First-principles data

formula; space group; experiment; functional; remark; average volume per atom [Å³/atom]
D022 TaNi3; -; volume 12.26 Å³/atom (diffraction); DFT (PBEsol); -; 11.9
Mg2B; P-3m1; -; DFT (PBEsol); -; 15.7
PbSn5S6; C2/m; -; mBEEF; -; 25.0
ScZr5Rh6; Cmmm; -; MACE-MPA-0 (machine-learned potential); -; 17.8
Cs4Au2Cu2TeSe2S; P1; -; PET-OMAD-S (machine-learned potential); -; 37.3
CdNbVO6; Amm2; -; DFT (r2SCAN); -; 18.7
TiNiGa; P-62m; volume 14.08 Å³/atom (diffraction); SevenNet-0 (machine-learned potential); -; 14.0
Ag3Zn6Ga2BO12; I222; -; DFT (PBEsol); -; 11.8
Hf5ZrZn2O2; Amm2; -; DFT (r2SCAN); -; 16.3
Cu2GeSeTe2; Cm; -; DFT (r2SCAN); -; 25.0
CaPbMo2O8; I-4; -; hybrid DFT (HSE06); -; 14.2
Sc2V2O7; C2/m; -; r²SCAN+D3(BJ); -; 12.6
Lu4PdPt3Si4; C2; -; DFT (PBEsol); doubtful: it relaxed to a cell whose proportions differ from the given one's by over 8%; 18.9
InGa4As2Sb3; I-4m2; -; MACE-MPA-0 (machine-learned potential); -; 28.4
Y2Sc2Ag7Hg; P1; -; DFT (PBEsol); -; 19.5
Ti3Si2; P4/mbm; -; DFT (r2SCAN); -; 15.1